| compound | symmetry | system | functional | theoretical band gap [eV] | lab value |
|---|---|---|---|---|---|
| beta-BiI | #12 | - | HSE06@PBE | 0.98 | band gap 0.12 eV (at 316 K, by angle-resolved photoemission, on a single crystal) |
| CdMnS2 | C2/m | +3% biaxial strain in the (001) plane | GGA-PBE | 0.69 | unstrained Mn0.5Cd0.5S (alloy): optical gap 2.24 eV (powder, direct-gap plot, (αhν)^2, diffuse reflectance Tauc plot) |
| monoclinic indium gallium aluminum nitride (In₂GaAl₃N₆) | #8 | +0.75% (001) biaxial strain | PBE+D3 | 1.52 | - |
| monoclinic tin tungsten oxide (SnWO₅) | #6 | - | GGA-PBEsol | 0.35 | - |
| cubic ScGe₂TaO₆ | #225 | pressure: 1.5 GPa | TPSS | 1.66 | - |
| 4H-Si | #194 | +2% (11-20) biaxial strain | PBE0 | 1.65 | unstrained Si (diamond structure, Fd-3m): band gap 1.11 eV |
| CoC2N2S2 | - | sheet | r2SCAN meta-GGA | 0.87 | - |
| SrCdAsBr | Pmm2 | - | revPBE | 0.00 | - |